Computed values

tetragonal Sb₃S₂ (I4/mmm)
functional: sX-LDA
theoretical VBM–CBM gap: 0.00 eV

tetragonal Sc₂NiAl (P4/mmm), constrained to the Sc₂NiIn lattice
functional: LDA
theoretical VBM–CBM gap: 0.00 eV

tetragonal ordered Mg₀.₅Zn₀.₅La₂ (P4/mmm)
functional: r2SCAN
theoretical VBM–CBM gap: 0.00 eV

monoclinic zirconium disulfide (P2₁/m)
functional: PBEsol
lowest optical phonon frequency at Γ (imaginary shown as negative): 102.4 1/cm
κ_l,avg (300 K): 10.22 W/m-K
average lattice thermal conductivity of the isotopically pure crystal at room temperature: 10.52 W/m-K
experiment: ZrS2 (P-3m1): thermal conductivity = 2.22 W/(m K)

Pt3Al (Pm-3m), -0.75% uniaxial strain along [111]
functional: mBEEF
atomic volume: 14.1 Å^3/atom

rhombohedral MgBe₄S₂Se₃ (R3m)
functional: PET-OMAD-S+D3(BJ) (machine-learned potential)
elastic stiffness constant C11: 81.46 GPa
elastic stiffness constant C12: 102.0 GPa
elastic stiffness constant C13: 42.47 GPa
elastic stiffness constant C33: 162.1 GPa
elastic stiffness constant C44: -598.7 GPa

AlSn3Cu2 (Fmm2), -2.4% uniaxial strain along [010]
functional: BEEF-vdW
atomic volume: 20.1 Å^3/atom

cubic CsLuRuH₆ (F4̄3m)
functional: PBEsol
formation energy from the elements: -0.17 eV per atom

rhombohedral HgIn₄P₄S (R3m)
functional: HSE06
theoretical minimum direct energy gap: 1.164 eV

rhombohedral Ge₃H₁₂GaN (R3m)
functional: PBEsol+D3(BJ)
remark: doubtful: it includes the strain energy of another functional's geometry
formation energy from the elements: 0.04 eV per atom

triclinic ZnTaVO₆ (P1), biaxial ε_∥ = +2%, (001) plane
functional: HSE12
theoretical VBM–CBM gap: 4.55 eV

cubic ordered Cd₀.₇₅Zn₀.₂₅O (P4̄3m)
functional: MS-B86bl
formation energy from the elements: -0.95 eV per atom

tetragonal YAg₂In (I4/mmm)
functional: HSE06
atomic volume: 21.2 Å^3/atom
experiment: YAg2In (Fm-3m): volume = 20.66 Å³/atom (diffraction)

RbTlS2 (P-6m2)
functional: HSE06
theoretical minimum direct energy gap: 2.501 eV

scheelite-type barium tungstate (I4₁/a)
functional: DD-r2SCANH
theoretical minimum direct energy gap: 7.970 eV

tetragonal InTiGa₂ (P4/mmm)
functional: PET-MAD-S 1.6 (machine-learned potential)
formation energy from the elements: -0.22 eV per atom

monoclinic MgZnCd₂Te₄ (Cm), biaxial ε_∥ = -1.5%, (010) plane
functional: GW (G0W0 from r2SCAN)
theoretical minimum direct energy gap: 2.228 eV

monoclinic Ag₂ZnGeSeTe₃ (Cm)
functional: AM05
remark: doubtful: it includes the strain energy of another functional's geometry
formation energy from the elements: -0.15 eV per atom

AlB2-type HfB2 (P6/mmm)
functional: MN12-SX
density of states within about 0.2 eV of the Fermi energy: 0.084 states/eV per atom

orthorhombic CdBiP (I2₁2₁2₁)
functional: r2SCAN
density of states within about 0.2 eV of the Fermi energy: 0.021 states/eV per atom
G_H: 19.76 GPa
VRH-averaged elastic modulus E: 50.21 GPa
Voigt-Reuss-Hill Poisson ratio ν_VRH: 0.270
speed of sound (longitudinal, polycrystalline): 2.984 km/s
S-wave velocity of the polycrystalline material: 1.674 km/s

rhombohedral K₄CdAs₂ (R3̄m)
functional: PBEsol
G_H: 7.82 GPa
VRH-averaged elastic modulus E: 20.16 GPa
elastic stiffness constant C11: 28.67 GPa
elastic stiffness constant C12: 9.33 GPa
elastic stiffness constant C13: 7.50 GPa
elastic stiffness constant C33: 38.47 GPa

tetragonal FePt₂Pd (P4/mmm)
functional: HSE06
remark: not the ground state
magnetic moment: 1.08 Bohr magnetons per atom

rhombohedral Ca₃Sc₄O₉ (R3)
functional: PBEsol
atomic volume: 12.7 Å^3/atom

trigonal Al₆As₅Sb (P3m1), biaxial ε_∥ = +1.5%, (0001) plane
functional: PET-OMat-S+D3(BJ) (machine-learned potential)
κ_l,avg (300 K): 30.03 W/m-K
phonon thermal conductivity κ_ph in the plane normal to c at room temperature: 35.86 W/m-K
κ_L along the c axis at room temperature: 18.36 W/m-K
average lattice thermal conductivity of the isotopically pure crystal at room temperature: 30.20 W/m-K

trigonal InAl₃Sb₂P₂ (P3m1), uniaxial strain ∥ [11̄00]: +0.5%
functional: r2SCAN
lowest optical phonon frequency at Γ (imaginary shown as negative): 42.51 1/cm

rhombohedral CaGeF₆ (R3̄m)
functional: SevenNet-0 (machine-learned potential)
lowest optical phonon frequency at Γ (imaginary shown as negative): -88.06 1/cm

rhombohedral Sr₃CuAg₂As₃ (R32), at a pressure of 2 GPa
functional: HSE06
lowest optical phonon frequency at Γ (imaginary shown as negative): 69.76 1/cm

Ti2MoRu (Fm-3m)
functional: r2SCAN
lowest optical phonon frequency at Γ (imaginary shown as negative): 180.3 1/cm

monoclinic InGa₂Al₂P₃Sb₂ (Cm)
functional: PBEsol
formation energy from the elements: -0.26 eV per atom

tetragonal Ag₄TiTe₄ (I4̄2m)
functional: HSE06
θ_D from elastic constants: 155.8 K

Hg2Te2SeS3 (Cm)
functional: MACE-MPA-0+D3(BJ) (machine-learned potential)
remark: doubtful: it relaxed to a cell whose proportions differ from the given one's by over 8%
atomic volume: 25.5 Å^3/atom

Ta3MoW4 (P4/mmm)
functional: LDA
atomic volume: 16.0 Å^3/atom